Calculated properties

crystal & symmetry & experiment & functional & result \\
\hline
NbO$_2$F & Amm2 & - & r²SCAN+D4 & magnetization M 0.00 Bohr magnetons per atom \\
delafossite AgAlO$_2$ & R-3m & - & DFT (r2SCAN) & theoretical minimum direct band gap 3.37 eV \\
zircon-type TaBO$_4$ & - & - & G0W0@r²SCAN & min. E$_g$^dir (G0W0, r2SCAN start) 5.66 eV; r2SCAN-based G0W0 direct–fundamental gap difference 0.04 eV \\
LaPt$_2$O$_4$ & I4$_1$/a & - & DFT (PBE) & magnetization M 0.00 Bohr magnetons per atom \\
CuCs$_2$B$_2$O$_5$ & No. 9 & - & r²SCAN+rVV10 & magnetization M 0.00 Bohr magnetons per atom \\
Y$_2$O$_2$(SO$_4$) & C2/c & - & DFT (r2SCAN) & magnetization M 0.00 Bohr magnetons per atom \\
CoBeB & Cmcm & - & DFT (PBE) & volume 7.8 Å³ per atom \\
Lu$_2$HfO$_4$S & Cmc2$_1$ & - & DFT (r2SCAN) & ε$_∞$ (r2SCAN) 4.90 \\
Sc$_2$CI$_2$ & P-3m1 & - & r²SCAN+rVV10 & ρ 5.11 g cm⁻³; decomposition energy (negative if stable) 24 meV/atom; cohesive energy 4.91 eV/atom \\
KZnAs & P6$_3$/mmc & volume = 26.43 Å³/atom (diffraction) & DFT (PBE) & volume 27.3 Å³ per atom \\
WF3 & R-3c & - & r²SCAN+U+rVV10 & ρ 7.33 g cm⁻³; decomposition energy (negative if stable) -42 meV/atom \\
LiAgCrO4 & I-4 & - & DFT (PBE) & magnetization M 0.00 Bohr magnetons per atom \\